DFT results

formula	space group	system	functional	remark	result	measured
ReWO6	Pmma	+3% strain along [100], no Poisson relaxation	PET-OMAD-S (machine-learned potential)	-	total energy per atom referenced to zero strain 14.56 meV/atom; axial stress under uniaxial loading (tensile positive) 11.28 GPa	-
YVSe2Te2	P-6m2	-	PBE+D3(BJ)	-	volume per atom 25 Å3/atom	-
ordered Al2S1.5Se1.5	P2/m	uniaxial [100] strain of -1.5%	PBEsol+D3(BJ)	-	conduction-band effective mass 0.30 m_0	-
Ti6O	P-31m	-	revTPSS	-	mean density of states in a window of roughly ±0.2 eV centred on EF 0.707 states/eV per atom	-
ordered ZrS1.25Te0.75	Pm	-	optB88-vdW	doubtful: it includes the strain energy of another functional's geometry	formation enthalpy -1.5 eV/atom	-
orthorhombic BaBr2	Pnma	-	DFT-PBEsol	without LO-TO splitting	highest Γ-point phonon frequency 133 cm-1	-
V3PbO4F6	Fm-3m	-	DFT-r2SCAN	-	magnetization M 0.2 μB/atom	-
ZrSi2	Cmcm	-0.5% biaxial strain in the (001) plane	vdW-DF2	-	mean density of states in a window of roughly ±0.2 eV centred on EF 0.270 states/eV per atom; total energy per atom referenced to zero strain 0.531 meV/atom; average in-plane stress (σxx + σyy)/2 (tensile > 0) -1.004 GPa	-
CoPdSi2	P21	+2% biaxial strain in the (001) plane	DFT-PBEsol	-	lattice parameter along the a axis 4.682 Å; length of lattice vector b 4.704 Å; cell parameter along the c axis 4.499 Å; mass density 7.428 g/cm³; mean distance to the closest neighbouring atom 2.379 Å; shortest Co–X distance (X in the first shell) 2.357 Å	-
TaBiCs4Cl12	R-3m	-	r2SCAN+D3(BJ)-ATM	-	harmonic mean of the directional hole effective masses 2.671 m_0	-
Tl2CO3	C2/m	(010)-plane biaxial strain: +4.5%, cell clamped out of plane	mBJ	-	conduction-band effective mass 0.77 m_0	-
beta-FeB	-	-	DFT-PBE	-	mean density of states in a window of roughly ±0.2 eV centred on EF 0.799 states/eV per atom; DOS spin polarization near EF -71.49 %; maximum spin magnetic moment on a single atom 1.238 μ_B	ordered moment = 1.1 μB (for Fe, 4 K, magnetisation)
CaIrO3-type Ga2O3	Cmcm	-	DFT-PBEsol	-	ΔE (vs. C2/m phase) 251.2 meV/atom	-
Cd2PF	R-3m	external pressure of 5 GPa	DFT-PBEsol	-	mass density 7.435 g/cm³; mean distance to the closest neighbouring atom 2.709 Å; shortest F–X distance (X in the first shell) 2.708 Å; distance from fluorine to the furthest atom in its first coordination sphere 2.708 Å; relative change in volume ΔV/V0 -12.88 %	-
TaZrC2	Pmm2	-1.5% (001) biaxial strain	DFT-PBEsol	-	distance from carbon to the furthest atom in its first coordination sphere 2.337 Å; relative change in the (001) interplanar spacing 0.913 %	-
Mo2Ti	Fmmm	+1% (010) biaxial strain	DFT-PBE	-	calculated bandgap 0.0 eV	-